| Crystal | Symmetry | System | Functional | Cell volume per atom [Å^3/atom] | measured |
|---|---|---|---|---|---|
| wurtzite BP | P6₃mc, #186 | - | optB86b-vdW | 12 | BP (F-43m): volume 11.68 Å³/atom (diffraction) |
| CdHg2S3 | Cc | - | HSE | 26 | - |
| I1 Li1 Mg1 Se1 | R3m, #160 | - | r2SCAN-L | 28 | - |
| CdZnS2 | R3m | -2.4% uniaxial strain along [0001] | MACE-MPA-0 (machine-learned potential) | 23 | - |
| O2 P2 Pt1 | R3̄m, #166 | P = 3 GPa | rVV10 | 15 | - |
| Br6 Cs2 Ru1 | Fm3̄m, #225 | - | SevenNet-l3i5 (machine-learned potential) | 37 | - |
| Sc3AlC | Cmmm | - | HSE | 18 | - |
| Ag2 Sr1 Te2 | I4/mmm, #139 | - | vdW-DF3-opt2 | 27 | - |
| hexagonal diamond Si | P6₃/mmc, #194 | - | GFN1-xTB (tight binding) | 22 | Si (Fd-3m): volume 20.02 Å³/atom (298 K, diffraction) |
| C4 Hf1 Nb1 Si2 | P3m1, #156 | biaxial ε∥ = -2.25%, (0001) plane | mBEEF | 12 | - |
| HSbS2 | C2/m | +2.4% biaxial strain in the (010) plane | MACE-MPA-0+D3(BJ) (machine-learned potential) | 22 | - |
| B2 Br5 Cl1 | Pm, #6 | P = 2 GPa | HSE06+D3 | 27 | - |